First-principles data

* ordered Sc₀.₅Al₀.₅N (Pmc2₁): DFT-HSE06 largest eigenvalue of the κl tensor at 300 K (HSE06 + BTE) 61.50 W/m-K
* MnFe₆Ge (manganese iron germanide) (Cmmm): G0W0 from PBEsol excited-electron lifetime at 2 eV from one-shot GW on top of PBEsol 2.9 fs, PBEsol+G₀W₀ inelastic mean free path (IMFP) of 2 eV electrons 0.7 nm, PBEsol+G₀W₀ inelastic mean free path (IMFP) of 5 eV electrons 0.7 nm, inelastic lifetime τ of 2 eV holes from PBEsol-based G0W0 3.4 fs, PBEsol+G₀W₀ inelastic mean free path (IMFP) of 2 eV holes 0.3 nm, IMFP of majority-spin electrons relative to minority-spin electrons at 2 eV (single-shot GW, PBEsol orbitals) 4.1
* ScRu₂Al intermetallic (Fm3̄m), (210) surface plane: DFT-r2SCAN surface energy 2.08 J m-2
* Ba₈ZrNb₁₉O₃₆ (barium zirconium niobium oxide) (P4/mmm): DFT-r2SCAN magnetic moment per atom 0.00 μ_B/atom
* Magnéli phase tetravanadium heptoxide(110): DFT-r2SCAN surface energy 1.16 J m-2
* Zr2Si (I4/mcm): DFT-r2SCAN phonon-limited resistivity at 300 K along the most conductive direction (r2SCAN, with any spin-orbit correction) 12.04 micro-ohm cm
* Mg₃Ag₆Ga intermetallic (P2₁/m): r2SCAN, with independent particles film k at 193 nm 1.33, film n at 193 nm 0.81
* Ba₂Mn₂O₅ (barium manganese oxide) (Ama2): r2SCAN+U modulus of elasticity in shear 57 GPa, tensile modulus 142 GPa
* Y₄HfN₅ (yttrium hafnium nitride) (C2/m), spin-orbit: if heavy: the Boltzmann equation for a metal (on r2SCAN's electron-phonon coupling, with PBEsol's spin-orbit correction) resistivity due to phonon scattering at 300 K, calculated with the r2SCAN functional and any correction for spin-orbit interaction 17.67 micro-ohm cm, ρel-ph (T = 300 K, lowest-resistivity direction) 15.97 micro-ohm cm, maximum-to-minimum directional resistivity ratio 1.26, conduction-electron mean free path at 300 K calculated with r2SCAN plus any correction for spin-orbit interaction 13.9 nm, r2SCAN Drude scattering time τ of electrons at 300 K, including any SOC correction 15.9 fs, electrical resistivity of a square nanowire 8 nm wide at 300 K (r2SCAN, with any SOC correction) 41.9 micro-ohm cm
* monoclinic iron monogermanide(010): DFT-r2SCAN E_vac − EF 4.80 eV
* Ho₂RuIr₃ intermetallic (P6₃/mmc): Meep, on r2SCAN extinction ratio of the wire grid at 365 nm 32.6 dB, 365 nm transmittance as a wire-grid polarizer 67 %
* Ba3AlSb3 (Cmce): Boltzmann equation in r2SCAN+rVV10 Wigner coherence term as a fraction of the total lattice thermal conductivity at 300 K (r2SCAN, Boltzmann transport) 11.35 %, κL,max/κL,min at 300 K (r2SCAN, BTE) 1.19, 300 K lattice thermal conductivity (LTC) in the lowest-κ direction from r2SCAN Boltzmann transport calculations 1.04 W/m-K, mean relative phonon linewidth at 300 K (BTE, r2SCAN) 1.40 %, direction-averaged lattice thermal conductivity κL at 300 K from dispersion-corrected r2SCAN 1.18 W/m-K
* ordered CdSe₀.₂₅S₀.₇₅ (Pmn2₁): AMSET without the carriers' screening of phonons (r2SCAN's bands fitted to HSE06's, with spin-orbit coupling) relative contribution of polar optical phonons to hole scattering in the pure crystal at 600 K 93 %, AMSET p-type PF_best/PF_worst at 600 K and the optimal doping for the best axis 1.4, AMSET best-axis power factor S²σ at optimal hole doping at 600 K 8.9 μW/(cm K²), σ (p = 10¹⁹ cm⁻³, 600 K, AMSET) 8 S/cm, AMSET-calculated mobility at 600 K for a hole concentration of 10¹⁹ cm⁻³ 5 cm2/V·s
* In₂CuAgTe₂S₂ (C2): r2SCAN+rVV10 formation energy -0.42 eV atom⁻¹
* CuAlTe2 (I-42d): Boltzmann equation in r2SCAN+rVV10 Wigner coherence term as a fraction of the total lattice thermal conductivity at 300 K (r2SCAN, Boltzmann transport) 1.00 %, κL,max/κL,min at 300 K (r2SCAN, BTE) 1.03, 300 K lattice thermal conductivity (LTC) in the lowest-κ direction from r2SCAN Boltzmann transport calculations 10.71 W/m-K, mean relative phonon linewidth at 300 K (BTE, r2SCAN) 0.95 %, orientation-averaged phonon thermal conductivity at 300 K from r²SCAN Boltzmann transport calculations 10.94 W/m-K [experiment: thermal conductivity = 5.6 W/(m K) (300 K, less the electrons' part)]
* O1-nickel(IV) oxide (P3̄m1): r2SCAN+U+rVV10 density ρ 5.21 g/cc, decomposition energy ΔEd (compound minus competing phases) 156 meV atom⁻¹
* titanium(IV) carbonate (P2₁/c): Boltzmann equation in r2SCAN mean relative phonon linewidth at 300 K (BTE, r2SCAN) 8.55 %
* Ba₂GeP₂ (P2₁/c): DFT-HSE06 formation energy -0.98 eV atom⁻¹
* Sr₄MnTiO₈ (strontium manganese titanium oxide) (Cmmm): r2SCAN+U formation energy -3.07 eV atom⁻¹
* Dy₂CF₂(0001) (P3̄m1): r2SCAN+rVV10 surface energy 0.57 J m-2
* Ca₂Pd₄As₃ (calcium palladium arsenide) (I4̄m2): linear response in r2SCAN electron-phonon coupling constant 0.57
* La3Al4Si6 (P-3m1): r2SCAN with the coupling to phonons electronic heat capacity coefficient calculated with r2SCAN, after any correction for spin-orbit interaction 14.24 mJ/(mol K²)
* calcite-type vanadium(III) borate (R3̄c): r2SCAN+U with the gap of HSE06, with independent particles film k at 248 nm 0.05, film n at 248 nm 2.25
* distrontium iridium tetroxide (I4/mmm): DFT-r2SCAN density ρ 7.39 g/cc, decomposition energy ΔEd (compound minus competing phases) 27 meV atom⁻¹, density of states at the Fermi energy 0.29 per eV per atom
* strontium metagermanate (P2₁/c): r2SCAN with the gap of HSE06, with independent particles film k at 193 nm 0.17, film n at 193 nm 2.07
* potassium tetraselenotungstate (Pnma): a photodiode's simulation (drift-diffusion, with HSE06's gap and carriers and r2SCAN+rVV10's spectrum) efficiency-bandwidth product 0.00 GHz
* In2BiTe (R-3m): r2SCAN, with independent particles film k at 248 nm 2.14, film n at 248 nm 1.13
* A15 V3Sb (Pm-3n): the Boltzmann equation for a metal (on r2SCAN's electron-phonon coupling, with PBEsol's spin-orbit correction) electron mean free path at 300 K 3.0 nm, phonon contribution to the electrical resistivity at 300 K 129.02 micro-ohm cm, electrical resistivity of a square nanowire 8 nm wide at 300 K (r2SCAN, with any SOC correction) 163.1 micro-ohm cm, r2SCAN Drude scattering time τ of electrons at 300 K, including any SOC correction 11.9 fs, resistivity along the most resistive direction divided by that along the least resistive (r²SCAN, any spin-orbit correction included) 1.00, phonon-limited resistivity at 300 K along the most conductive direction (r2SCAN, with any spin-orbit correction) 129.02 micro-ohm cm
* Nb₃Ni₂Si (niobium nickel silicide) (Fd3̄m): DFT-PBEsol density ρ 8.27 g/cc, decomposition energy ΔEd (compound minus competing phases) 50 meV atom⁻¹, density of states at the Fermi energy 0.81 per eV per atom
* lithium indate (I4₁/amd): the Bethe-Salpeter equation (on r2SCAN's bands) S1 exciton binding energy (BSE) 0.246 eV, energy offset ΔE of the lowest optically bright exciton from the lowest singlet state 0.000 meV, energy difference ΔE between the first non-dark singlet state and the lowest singlet state 0.000 meV, total oscillator strength of the lowest bright exciton 0.81 per nm³, oscillator strength of the first bright exciton along its strongest polarization direction 2.4 per nm³, singlet–triplet exchange splitting of the lowest exciton 32.5 meV
* wurtzite-derived Zn₂PN₃: HSEsol (remark: without LO-TO splitting) top zone-centre optical mode 1027 cm-1
* Sc₃Al₅O₁₂ (scandium aluminum oxide) (Ia3̄d): r2SCAN, without spin-orbit coupling, over all directions electron band mass 1.87 m_0